tetragonal Mn2C (I4/mcm, no. 140), on the lattice of Mn2B by DFT (PBEsol) → mean density of states in a window of roughly ±0.2 eV centred on EF 1.182 states/eV per atom, near-EF spin polarization 31.49 %, maximum spin magnetic moment on a single atom 0.534 Bohr magnetons
body-centered cubic Mo, +0.8% biaxial strain in the (110) plane by WC → mean density of states in a window of roughly ±0.2 eV centred on EF 0.637 states/eV per atom, average Fermi velocity 7.706 10⁵ m/s, orientationally averaged unscreened plasma frequency 8.539 eV, ρ0λ averaged over transport directions 6.101 10⁻¹⁶ Ω m²; vs experiment: Mo (Im-3m): product of resistivity and mean free path = 7.7 10⁻¹⁶ Ω m² (film, 295 K, by Fuchs' model, Fuchs-Sondheimer fit of resistivity against thickness); unstrained Mo (Im-3m): plasma energy = 5.78 eV (from infrared Drude fit, optical)
tetragonal Zr3AgZn2 (P4/mmm, no. 123) by WC → mean density of states in a window of roughly ±0.2 eV centred on EF 0.764 states/eV per atom
hexagonal VO2 (P63/mmc, no. 194) by DFT (PBEsol) → mean density of states in a window of roughly ±0.2 eV centred on EF 0.567 states/eV per atom, near-EF spin polarization -62.84 %, maximum spin magnetic moment on a single atom 0.511 Bohr magnetons
Tl3H2Cl (Immm), at 1.5 GPa by DFT (PBEsol) → mean density of states in a window of roughly ±0.2 eV centred on EF 0.231 states/eV per atom
hexagonal SrAg3Ga2 (P6/mmm, no. 191) by DFT (r2SCAN) → mean density of states in a window of roughly ±0.2 eV centred on EF 0.461 states/eV per atom, orientationally averaged unscreened plasma frequency 5.311 eV, ab-plane unscreened plasma frequency 4.445 eV, c-axis unscreened plasma energy 6.716 eV, ρ0λ averaged over transport directions 14.04 10⁻¹⁶ Ω m², resistivity–mean free path product in the basal plane 16.41 10⁻¹⁶ Ω m²
tetragonal ScPd4ZnGa2 (P4/mmm, no. 123) by DFT (LDA) → mean density of states in a window of roughly ±0.2 eV centred on EF 0.505 states/eV per atom
trigonal Hf3S3Se2Te (P3m1, no. 156) by vdW-DF3-opt2 → mean density of states in a window of roughly ±0.2 eV centred on EF 0.201 states/eV per atom